DFT results

Measurements on InN (F-43m) find a = 4.98 Å (3C, 298 K) and a density of 6.97 g/cm³ (cubic, X-ray). At the PBEsol level, InN (space group F-43m) shows a lattice constant a of 4.980 Å, a density of 6.930 g/cm³, a mean distance to the nearest neighbour of 2.156 Å, a shortest distance from N to its first shell of neighbours of 2.156 Å and a longest distance from N to its first shell of neighbours of 2.156 Å.

According to PBE+D3(BJ), MoReS4 (space group P-3m1) has a lattice constant a of 3.138 Å, a lattice constant c of 23.88 Å, a density of 6.693 g/cm³, a mean distance to the nearest neighbour of 2.395 Å, a shortest distance from Re to its first shell of neighbours of 2.382 Å and a longest distance from Re to its first shell of neighbours of 2.414 Å.

According to r²SCAN, Sc2AlP3 (space group P-6m2) has a lattice constant a of 3.681 Å, a lattice constant c of 9.373 Å, a density of 3.168 g/cm³, a mean distance to the nearest neighbour of 2.624 Å, a shortest distance from Al to its first shell of neighbours of 2.588 Å and a longest distance from Al to its first shell of neighbours of 2.588 Å.

According to PBE, Ga3O4 (space group Fd-3m) has a lattice constant a of 8.612 Å, a density of 5.681 g/cm³, a mean distance to the nearest neighbour of 2.051 Å, a shortest distance from Ga to its first shell of neighbours of 2.050 Å and a longest distance from Ga to its first shell of neighbours of 2.051 Å.

At the PBE level, a sheet of NbSe2 shows a lattice constant a of 3.473 Å, a mean distance to the nearest neighbour of 2.615 Å, a height between the outermost atoms of 3.357 Å, a shortest distance from Se to its first shell of neighbours of 2.615 Å and a longest distance from Se to its first shell of neighbours of 2.615 Å.

According to PBE, ordered PtGe0.5Si0.5 (space group P4/mmm) has a lattice constant a of 3.002 Å, a density of 12.86 g/cm³, a mean distance to the nearest neighbour of 2.666 Å, a shortest distance from Pt to its first shell of neighbours of 2.564 Å and a longest distance from Pt to its first shell of neighbours of 3.002 Å.

According to r²SCAN, TaNSe (space group P21/c) (+0.8% uniaxial strain along [010]) has a lattice constant a of 5.489 Å, a lattice constant b of 5.778 Å, a lattice constant c of 5.605 Å, a density of 10.35 g/cm³, a mean distance to the nearest neighbour of 2.252 Å and a shortest distance from Se to its first shell of neighbours of 2.627 Å.

At the PBEsol level, RuCo3Ge2Si2 (space group Cm) (-1% equibiaxial strain in (001)) shows a lattice constant a of 11.29 Å, a lattice constant b of 3.657 Å, a lattice constant c of 4.959 Å, a density of 7.889 g/cm³, a mean distance to the nearest neighbour of 2.328 Å and a shortest distance from Ge to its first shell of neighbours of 2.314 Å.

According to PBEsol, Fe3Co2 (space group Fmmm) (-2% equibiaxial strain in (100)) has a lattice constant a of 2.863 Å, a lattice constant b of 3.868 Å, a lattice constant c of 19.38 Å, a density of 8.834 g/cm³, a mean distance to the nearest neighbour of 2.396 Å and a shortest distance from Fe to its first shell of neighbours of 2.400 Å.

At the PBE+D3(BJ) level, In6TeSe2S3 (space group Cm) (-1.2% uniaxial strain along [100]) shows a lattice constant a of 6.861 Å, a lattice constant b of 12.07 Å, a lattice constant c of 8.621 Å, a density of 5.169 g/cm³, a mean distance to the nearest neighbour of 2.611 Å and a shortest distance from S to its first shell of neighbours of 2.558 Å.

At the PBE level, Er4CrGa12 (space group Im-3m) shows a lattice constant a of 8.587 Å.

Experiment gives unstrained AlN (hP4, P63mc) a = 3.11 Å. Experiment gives unstrained AlN (wurtzite, P63mc) a density of 3.26 g/cm³ (300 K). At the PBEsol level, wurtzite AlN (+2.4% equibiaxial strain in (0001)) shows a lattice constant a of 3.189 Å, a lattice constant c of 4.905 Å, a density of 3.152 g/cm³, a mean distance to the nearest neighbour of 1.910 Å, a shortest distance from Al to its first shell of neighbours of 1.910 Å and a longest distance from Al to its first shell of neighbours of 1.919 Å.

At the PBEsol level, CuAu-ordered GaP0.5As0.5 shows a lattice constant a of 3.923 Å, a lattice constant c of 5.545 Å, a density of 4.775 g/cm³, a mean distance to the nearest neighbour of 2.388 Å, a shortest distance from As to its first shell of neighbours of 2.431 Å and a longest distance from As to its first shell of neighbours of 2.431 Å.

As measured, LaAlO3 (perovskite, R-3c) at ambient pressure has a density of 6.532 g/cm³ (from unit-cell volume). According to PBEsol, LaAlO3 (space group Imma) (external pressure of 4 GPa) has a lattice constant a of 5.305 Å, a lattice constant b of 7.490 Å, a lattice constant c of 5.327 Å, a density of 6.713 g/cm³, a mean distance to the nearest neighbour of 1.999 Å and a shortest distance from Al to its first shell of neighbours of 1.885 Å.

At the r²SCAN level, In2AlAs3 (space group P3m1) shows a lattice constant a of 4.215 Å, a lattice constant c of 10.34 Å, a density of 5.024 g/cm³ and a mean distance to the nearest neighbour of 2.545 Å.

According to PBE, InGa2N3 (space group Cm) (-1% biaxial strain in the (100) plane) has a lattice constant a of 12.35 Å, a lattice constant b of 3.295 Å, a lattice constant c of 7.905 Å, a density of 6.324 g/cm³, a mean distance to the nearest neighbour of 1.991 Å and a shortest distance from N to its first shell of neighbours of 1.938 Å.

According to PBE, Pd3Co5Si8 (space group Cm) has a lattice constant a of 11.93 Å, a lattice constant b of 6.554 Å, a lattice constant c of 5.314 Å, a density of 6.702 g/cm³, a mean distance to the nearest neighbour of 2.300 Å and a β of the conventional cell of 90.66 °.

At the PBE+U level, Co3InAlO6 (space group Cm) shows a lattice constant a of 5.720 Å, a lattice constant b of 3.305 Å, a lattice constant c of 13.89 Å and a β of the conventional cell of 97.90 °.

At the PBE level, Mo3Fe3Ge2 (space group Pmmm) (-1.5% [100] uniaxial strain) shows a lattice constant a of 3.289 Å, a lattice constant b of 4.096 Å, a lattice constant c of 8.211 Å, a density of 9.014 g/cm³, a mean distance to the nearest neighbour of 2.608 Å and a shortest distance from Mo to its first shell of neighbours of 2.588 Å.

According to PBE+D3(BJ), AlBN2 (space group P3m1) (external pressure of 1.5 GPa) has a lattice constant a of 2.688 Å, a lattice constant c of 20.33 Å, a density of 2.578 g/cm³, a mean distance to the nearest neighbour of 1.684 Å, a shortest distance from B to its first shell of neighbours of 1.552 Å and a longest distance from B to its first shell of neighbours of 1.584 Å.

At the PBEsol level, Pt5NiSi3 (space group Amm2) shows a lattice constant a of 3.485 Å, a lattice constant b of 11.26 Å, a lattice constant c of 6.396 Å, a density of 14.79 g/cm³, a mean distance to the nearest neighbour of 2.390 Å and a shortest distance from Si to its first shell of neighbours of 2.335 Å.

When unstrained SrSb2O6 (P-31m) is measured, a = 5.272, c = 5.366 Å (294 K, diffraction). According to PBE, PbSb2O6-type SrSb2O6 (space group P-31m) (-3.6% equibiaxial strain in (0001)) has a lattice constant a of 5.161 Å, a lattice constant c of 5.652 Å, a density of 5.441 g/cm³, a mean distance to the nearest neighbour of 2.057 Å, a shortest distance from Sb to its first shell of neighbours of 1.997 Å and a longest distance from Sb to its first shell of neighbours of 1.997 Å.

According to PBE+U, Ca6RhCr3O12 (space group R-3) has a lattice constant a of 9.222 Å and a lattice constant c of 10.82 Å.

At the PBEsol level, CrCdSTe (space group P3m1) (+0.5% [1-100] uniaxial strain) shows a lattice constant a of 3.824 Å, a lattice constant c of 6.689 Å, a density of 6.373 g/cm³, a mean distance to the nearest neighbour of 2.634 Å, a shortest distance from Te to its first shell of neighbours of 2.728 Å and a longest distance from Te to its first shell of neighbours of 3.070 Å.

At the PBE+U level, Ni11CdO16 (space group P-4m2) shows a lattice constant a of 5.877 Å and a lattice constant c of 8.464 Å.

At the r²SCAN level, Sc2In3AlN6 (space group Pm) (+1% [100] uniaxial strain) shows a lattice constant a of 5.575 Å, a lattice constant b of 3.198 Å, a lattice constant c of 7.833 Å, a density of 6.484 g/cm³, a mean distance to the nearest neighbour of 2.221 Å and a shortest distance from N to its first shell of neighbours of 2.143 Å.

At the PBE+D3(BJ) level, HfSeTe (space group P3m1) (+2% [11-20] uniaxial strain) shows a lattice constant a of 3.792 Å, a lattice constant c of 19.08 Å, a density of 7.982 g/cm³, a mean distance to the nearest neighbour of 2.753 Å, a shortest distance from Hf to its first shell of neighbours of 2.656 Å and a longest distance from Hf to its first shell of neighbours of 2.887 Å.

According to PBEsol, Ru3Ir2Co (space group C2/m) (+0.5% equibiaxial strain in (100)) has a lattice constant a of 8.785 Å, a lattice constant b of 2.673 Å, a lattice constant c of 7.467 Å, a density of 15.67 g/cm³, a mean distance to the nearest neighbour of 2.605 Å and a shortest distance from Co to its first shell of neighbours of 2.593 Å.

According to r²SCAN, W3Re (space group Immm) (-1.6% [010] uniaxial strain) has a lattice constant a of 3.169 Å, a lattice constant b of 4.389 Å, a lattice constant c of 8.958 Å, a density of 19.66 g/cm³, a mean distance to the nearest neighbour of 2.707 Å and a shortest distance from W to its first shell of neighbours of 2.707 Å.

According to PBE, Cu4Zn (space group P-6m2) has a lattice constant a of 2.615 Å, a lattice constant c of 21.01 Å, a density of 8.527 g/cm³, a mean distance to the nearest neighbour of 2.577 Å, a shortest distance from Zn to its first shell of neighbours of 2.615 Å and a longest distance from Zn to its first shell of neighbours of 2.626 Å.

According to PBE, La3YO6 (space group R-3) (-2% equibiaxial strain in (0001)) has a lattice constant a of 9.962 Å, a lattice constant c of 12.13 Å, a density of 5.750 g/cm³, a mean distance to the nearest neighbour of 2.310 Å, a shortest distance from O to its first shell of neighbours of 2.272 Å and a longest distance from O to its first shell of neighbours of 2.542 Å.

According to PBE, Sr2TiSnO6 (space group P4/mmm) has a lattice constant a of 5.687 Å, a lattice constant c of 4.041 Å, a density of 5.561 g/cm³, a mean distance to the nearest neighbour of 2.155 Å, a shortest distance from Sn to its first shell of neighbours of 2.021 Å and a longest distance from Sn to its first shell of neighbours of 2.062 Å.